First-principles data

r2SCAN predicts that CuNb2O6 (space group Immm) has a mean atomic volume of 11.8 Å3/atom. As measured, CuNb2O6 (Pbcn) has a volume of 11.26 Å³/atom (diffraction). HSE06+D3 predicts that Dy2Mg2NiCuBi4 (space group Pmm2) has a mean atomic volume of 23.4 Å3/atom. r2SCAN predicts that O<sub>5</sub>Ta<sub>2</sub> (space group Pmmn, No. 59) has a mean atomic volume of 13.8 Å3/atom. When O5Ta2 (Pmmm) is measured, the volume is 12.73 Å³/atom (diffraction). r2SCAN+rVV10 predicts that Ba5NiBi2 (space group Pbam) has a mean atomic volume of 40.3 Å3/atom. r2SCAN predicts that Mo<sub>12</sub>O<sub>49</sub>Rb<sub>8</sub>Zn<sub>8</sub> (space group P1, No. 1) has a mean atomic volume of 15.8 Å3/atom. r2SCAN gives Cu<sub>21</sub>IrMg<sub>14</sub>Rh<sub>6</sub> (space group R-3, No. 148) a mean atomic volume of 14.4 Å3/atom. HSE06 predicts that Al<sub>2</sub>BCuN<sub>8</sub>Si<sub>3</sub>Zn (space group P-4, No. 81) has a mean atomic volume of 9.4 Å3/atom. r2SCAN gives Hf<sub>2</sub>N<sub>5</sub>Sc<sub>3</sub> (space group I4/mmm, No. 139) a mean atomic volume of 11.4 Å3/atom. HSE06 gives CdPa2O6 (space group P-31m) a mean atomic volume of 15.3 Å3/atom. r2SCAN predicts that ordered Zr<sub>0.25</sub>Ti<sub>0.75</sub>O<sub>2</sub> (space group Pca2<sub>1</sub>, No. 29) has a mean atomic volume of 10.6 Å3/atom. r2SCAN+rVV10 predicts that CdHf<sub>2</sub>O<sub>7</sub>Pd (space group Cmcm, No. 63) has a mean atomic volume of 11.5 Å3/atom. HSE06 gives Bi<sub>3</sub>LuO<sub>6</sub> (space group R-3, No. 148) a mean atomic volume of 17.2 Å3/atom. r2SCAN gives Ag<sub>5</sub>Cu (space group C2/m, No. 12) a mean atomic volume of 16.4 Å3/atom. r2SCAN+rVV10 gives Ga<sub>2</sub>SiTe (space group I-42d, No. 122) a mean atomic volume of 25.5 Å3/atom. r2SCAN gives Ge<sub>6</sub>LiMn<sub>6</sub> (space group P6/mmm, No. 191) a mean atomic volume of 14.2 Å3/atom. r2SCAN+rVV10 gives CsO<sub>4</sub>RbSc<sub>2</sub> (space group P4/nmm, No. 129) a mean atomic volume of 18.1 Å3/atom.